{"formula": "In6Se7", "sg": "P2_1/m", "case": "at 0.5 GPa", "xc": "PET-OMat-S (machine-learned potential)", "average volume per atom [Å³/atom]": 26.8, "expt.": "In6Se7 (P21) at ambient pressure: volume = 25.55 Å³/atom (diffraction)"}
{"formula": "CdZnTe2", "sg": "P-4m2", "xc": "DFT-PBEsol", "average volume per atom [Å³/atom]": 30.9}
{"formula": "Sc5NiSb3", "sg": "P63/mcm", "xc": "MACE-MPA-0 (machine-learned potential)", "elastic stiffness c44 [GPa]": 33.10, "ν (Hill average)": 0.269, "longitudinal sound velocity v_l (polycrystalline) [km s⁻¹]": 4.604, "transverse elastic wave velocity in the polycrystal [km s⁻¹]": 2.588, "Θ_D (elastic) [K]": 309.5}
{"formula": "MgSnN2", "sg": "R3m", "case": "at 5 GPa", "xc": "DFT-PBE", "volumetric change [%]": -3.958}
{"formula": "MgSn5O6", "sg": "P4mm", "case": "-0.75% biaxial strain in the (001) plane", "xc": "r2SCAN+D3(BJ)", "remark": "doubtful", "directionally averaged hole effective mass (harmonic mean) [m₀]": 1.087}
{"formula": "Sn2CGe", "sg": "Pmn2_1", "xc": "DFT-PBEsol", "length of lattice vector a [Å]": 3.883, "b [Å]": 7.996, "unit cell dimension c [Å]": 5.506, "crystallographic density D_x [g/cc]": 6.256, "mean nearest-neighbor separation [Å]": 2.298, "shortest Ge–X distance (X in the first shell) [Å]": 2.575}
{"formula": "SrZrZn4Si4", "sg": "P4mm", "xc": "SevenNet-l3i5 (machine-learned potential)", "remark": "doubtful: it relaxed to a cell whose proportions differ from the given one's by over 8%", "average volume per atom [Å³/atom]": 18.2}
{"formula": "Cd5S3SeTe", "sg": "Imm2", "xc": "PET-OMat-S+D3(BJ) (machine-learned potential)", "polycrystalline shear modulus in the Voigt-Reuss-Hill approximation [GPa]": 14.67, "E_VRH [GPa]": 40.27, "ν (Hill average)": 0.372, "longitudinal sound velocity v_l (polycrystalline) [km s⁻¹]": 3.723, "transverse elastic wave velocity in the polycrystal [km s⁻¹]": 1.680, "Θ_D (elastic) [K]": 186.6}